Calculated properties

Cl2 Cs4 O1 (space group I4/mmm) by LDA → volume 35.8 Å³ per atom
Ba2 Ir1 O6 Pd1 (space group Fm-3m), on the lattice of Ba2IrNiO6 by PBEsol → magnetic moment 0.31 μB per atom
At2 Pb1 (space group P6_3mc), +2.4% uniaxial strain along [11-20], other dimensions held by LDA → energy relative to the unstrained cell 2.160 meV/atom, uniaxial stress, positive in tension 0.678 GPa
Ga3 Sc1 Se4 Te2 (space group C2) by PBEsol → density 5.540 g/cm³, mean distance to the nearest neighbour 2.576 Å, lattice constant a 6.584 Å, lattice constant b 12.25 Å, lattice constant c 6.602 Å, β of the conventional cell 111.8 °
Ba3SrHf2SeS7 (space group P1) by PBEsol → volume 29.6 Å³ per atom
Ir1 Zr2 (space group I4/mcm), +3% shear strain between [100] and [001] by HSE06 → density of states within about 0.2 eV of the Fermi level 0.701 states/eV per atom, energy relative to the unstrained cell 2.787 meV/atom, shear stress 1.472 GPa
Sc1 Y1 Zn2 (space group P4/mmm) by r2SCAN (remark: doubtful) → resistivity times mean free path, ρλ (along c) 22.78 10⁻¹⁶ Ω m²
Al4 As4 Mg1 Se1 (space group R3m) by M06-SX → computed smallest direct gap 2.605 eV
zinc-blende InP (space group F-43m) by HSE06 → computed smallest direct gap 1.395 eV; vs experimental value: band gap 1.42 eV (zincblende, direct)
Ti6O (space group P-31m), +3.6% uniaxial strain along [0001], other dimensions held by r2SCAN+rVV10 → density of states within about 0.2 eV of the Fermi level 0.764 states/eV per atom, energy relative to the unstrained cell 16.70 meV/atom, uniaxial stress, positive in tension 9.418 GPa
Br1 H4 K5 (space group Immm) by PET-MAD-S 1.6+D3(BJ) (machine-learned potential) → volume 25.5 Å³ per atom
As1 B5 P3 Sb1 (space group R3m) by GFN1-xTB (tight binding) → hole mass (harmonic mean over directions) 0.256 m_e, shear modulus (Hill average) 118.4 GPa, Young's modulus (Hill average) 282.8 GPa, elastic constant C11 329.9 GPa, elastic constant C12 73.13 GPa
Cu1 In1 Pt2 (space group Pmmm) by HISS+SOC (remark: doubtful: it includes the strain energy of another functional's geometry) → energy relative to the I4/mmm structure 61.95 meV/atom
BC8 silicon, at 6 GPa by GFN1-xTB (tight binding) → volume 18.9 Å³ per atom; vs experimental value: Si (Ia-3) at ambient pressure: volume 18.26 Å³/atom (diffraction)
C1 Mg1 Mo1 Ni2 (space group P4/mmm), on the lattice of MgFeNi2C by r2SCAN → magnetic moment 0.28 μB per atom
In4Sn (space group C2/m), +1.5% biaxial strain in the (001) plane, other dimensions held by AM05 → density of states within about 0.2 eV of the Fermi level 0.450 states/eV per atom, energy relative to the unstrained cell 4.231 meV/atom, mean in-plane stress, positive in tension 1.464 GPa
Br1 I3 Pb1 Rb2 (space group Immm) by PET-MAD-S 1.6 (machine-learned potential) → formation energy -1.49 eV per atom
Cu1 Rh2 Si1 (space group Fm-3m) by TM → formation energy -0.62 eV per atom
Ba1 Se1 Sn1 Te1 (space group Pmm2) by OFR2 → electron effective mass 0.43 electron masses
Ca3 Pb1 S4 (space group P4/mmm), at 6 GPa by r2SCAN (remark: doubtful: two programs disagree under PBEsol) → mean electronic relative permittivity 7.212, long-wavelength refractive index (mean over directions) 2.685
Li3NbO4 (lithium orthoniobate) (space group I4/mmm), +1.5% biaxial strain in the (110) plane, other dimensions held by TM → energy relative to the unstrained cell 2.955 meV/atom, mean in-plane stress, positive in tension 4.287 GPa
ZnCdHg2SeTe3 (space group Pmm2) by N12 → shear modulus (Hill average) 16.31 GPa, Young's modulus (Hill average) 43.22 GPa, highest zone-centre vibration of the computed cell 173.7 cm⁻¹, energy of mixing from Cd2Hg2SeTe3 and Zn2Hg2SeTe3 in the Pmm2 structure 7.349 meV/atom, Poisson's ratio (Hill average) 0.325, longitudinal speed of sound in a polycrystal 3.037 km/s
Hg2SnGeAs4 (space group I-42m) by MS1 → formation energy 0.00 eV per atom
ordered Sn0.25Si0.75 (space group Imm2) by HSE06 → formation energy 0.15 eV per atom